When InTe (indium(II) telluride) (space group P-6m2, hexagonal) (-1.5% biaxial strain in the (0001) plane) is calculated with PBE+D4 (remark: without LO-TO splitting), the highest phonon wavenumber at q = 0 (without LO–TO splitting) is 212 cm^-1.
We ran PBEsol on Si2N2O (space group Cmc21) (-3% biaxial strain in the (001) plane, other dimensions held) (remark: without LO-TO splitting) and found that its highest phonon wavenumber at q = 0 (without LO–TO splitting) is 1076 cm^-1.
We ran PBE on griceite (lithium fluoride) (+1% uniaxial strain along [001]) (remark: without LO-TO splitting) and found that its highest phonon wavenumber at q = 0 (without LO–TO splitting) is 288 cm^-1. Experimentally, unstrained LiF (Fm-3m) has a highest zone-centre phonon of 305.2 cm⁻¹.
When MoO3 (space group Pm-3m) is calculated with BLYP+U (remark: without LO-TO splitting), the highest phonon wavenumber at q = 0 (without LO–TO splitting) is 507 cm^-1. In experiments on MoO3 (α, orthorhombic, Pnma), the highest zone-centre phonon is 995 cm⁻¹ (powder, Raman-active modes only, Raman scattering).